Calculated properties

strontium zirconate (SrZrO3) [Pnma, #62]; hybrid DFT (HSE06); lattice constant a: 5.826 Å; lattice constant b: 8.191 Å; lattice constant c: 5.779 Å; density: 5.463 g/cm³; mean distance to the nearest neighbour: 2.179 Å; shortest distance from O to its first shell of neighbours: 2.094 Å [experiment: a = 5.796, b = 5.817, c = 8.205 Å (orthorhombic perovskite, 295 K, Pbnm setting, powder XRD, on the paper's own axes), density 5.48 g/cm³]
CsCl-type RhMn; DFT (r2SCAN); magnetic moment: 2.07 μB/atom
InSbS2 [P4/mmm, #123]; DFT (r2SCAN); volume: 23.3 Å³/atom
GaAlBAs3 [Cm, #8]; DFT-PBEsol; bulk modulus: 86 GPa
RhNiCuAl2 [P3m1], at 3 GPa; DFT (r2SCAN); lattice constant a: 3.963 Å; lattice constant c: 5.017 Å; density: 6.793 g/cm³; mean distance to the nearest neighbour: 2.412 Å; mean distance from the Rh site to its 11 nearest neighbours: 2.578 Å
Ca3SiO [Imma, #74], uniaxial [010] strain of -0.5%; hybrid DFT (HSE06); longest distance from Si to its first shell of neighbours: 3.592 Å; mean transverse strain: 0.090 %
NaC12, two-dimensional structure; DFT (r2SCAN) (remark: doubtful); work function: 3.21 eV
RuCoCuAl [P4mm, #99], under +6.75% shear between [001] and [110]; rev-vdW-DF2; density of states within about 0.2 eV of the Fermi level: 1.226 states/eV per atom; mean Fermi velocity: 2.503 10⁵ m/s; spin polarisation near the Fermi level: -36.23 %; largest spin moment on one atom: 0.961 μB
Fe5Pt4Mn [P4/mmm, #123]; DFT-PBEsol; bulk modulus: 203 GPa
MnCo2PtNi4 [P4/mmm, #123]; DFT-PBEsol; density of states within about 0.2 eV of the Fermi level: 1.387 states/eV per atom; spin polarisation near the Fermi level: -34.27 %; shear modulus (Hill average): 103.4 GPa; Young's modulus (Hill average): 266.8 GPa; elastic constant C11: 286.2 GPa; elastic constant C12: 187.9 GPa
Li3MgRe2Pd18 [I4mm]; DFT-PBEsol; formation energy: -0.15 eV/atom
LaGa6Al [P4/mmm], +3% uniaxial strain along [110], other dimensions held; DFT (r2SCAN); mean distance to the nearest neighbour: 2.666 Å; shortest distance from Al to its first shell of neighbours: 2.701 Å; longest distance from Al to its first shell of neighbours: 2.701 Å
Cs2YScO4 [P-3m1]; DD-PBE0; calculated band gap: 4.51 eV
Ni3Fe [Pmmn, #59], under biaxial strain of -3% in the (001) plane, other dimensions fixed; EAM (force field); energy relative to the unstrained cell: 21.25 meV/atom; mean in-plane stress, positive in tension: -10.72 GPa
TiRuSi [Pnma], -1.5% biaxial strain in the (001) plane; DFT (r2SCAN); longest distance from Ru to its first shell of neighbours: 2.413 Å; strain normal to the (001) plane: 1.951 %
Sc2CoAlO6 [R3, #146]; DFT-PBEsol; electron effective mass: 3.94 m_e